Simulation summary

Within HSE06, a disordered solid solution of Ca₂Ni₀.₇₅Co₀.₂₅WO₆ [P2₁/c] is found to have a computed bandgap of 3.68 eV.

Within HSE06, a random alloy of Sn0.879Zr0.121Se2 [P-3m1] is found to have a computed bandgap of 1.08 eV.

A disordered solid solution of Cu₂ZnSi₀.₃₇₅Sn₀.₆₂₅S₄ [Pmn2₁] was studied in HSE06, where its computed bandgap equals 1.61 eV.

Within r2SCAN+rVV10, La₂Cr₂Si₂C [I4/mmm] is found to have a computed bandgap of 0.00 eV.

silver subfluoride (Ag2F) [P-3m1] was studied in r2SCAN, where its computed bandgap equals 0.00 eV. Measurements on it find a band gap of 0 eV (hexagonal, a metal, no gap).

Cs₃OF [P2₁/m] was studied in r2SCAN+rVV10, where its computed bandgap equals 1.82 eV.

Within HSE06, a disordered solid solution of CdₓZn₁₋ₓSe (x = 0.886) [P6₃mc] is found to have a computed bandgap of 1.65 eV.

Within HSE06, a random alloy of LiNb0.5Ta0.5O3 [R3c] is found to have a computed bandgap of 5.10 eV.

Within HSE06, a disordered solid solution of Ca₂Ru₁.₅Sb₀.₅O₇ [Fd3̄m] is found to have a computed bandgap of 0.88 eV.

A disordered solid solution of Cu₂Cd₀.₆₆₇Mg₀.₃₃₃SiSe₄ [Pmn2₁] was studied in HSE06, where its computed bandgap equals 1.73 eV.

A disordered solid solution of Cu₂ZnGe₀.₅Sn₀.₅S₄ [I4̄2m] was studied in HSE06, where its computed bandgap equals 1.38 eV. In experiments on undoped Cu2ZnGe0.5Sn0.5S4 (alloy, I-4), the band gap is 1.9 eV (spectroscopic ellipsometry at room temperature).

A disordered solid solution of SeₓFe₁₋ₓO₂ (x = 0.875) [P4₂/mbc] was studied in HSE06 (remark: The cell didn't keep the structure that is given, since its atoms moved up to 1.5 Å from their sites and it was strained by 6%, so its values are those of a distorted form), where its computed bandgap equals 1.64 eV.

A disordered solid solution of Sc₂Te₂.₂₅Se₀.₇₅ [Fddd] was studied in HSE06, where its computed bandgap equals 0.74 eV.

Within r2SCAN, Mo2AlC [R3m] is found to have a computed bandgap of 0.00 eV.

Within HSE06, a disordered solid solution of Cu<sub>x</sub>Ag<sub>1−x</sub>GaTe<sub>2</sub> (x = 0.25) [I-42d, tetragonal] is found to have a computed bandgap of 1.24 eV.

Within HSE06, a random alloy of Mg0.875Cr0.125O [Fm-3m] is found to have a computed bandgap of 2.79 eV.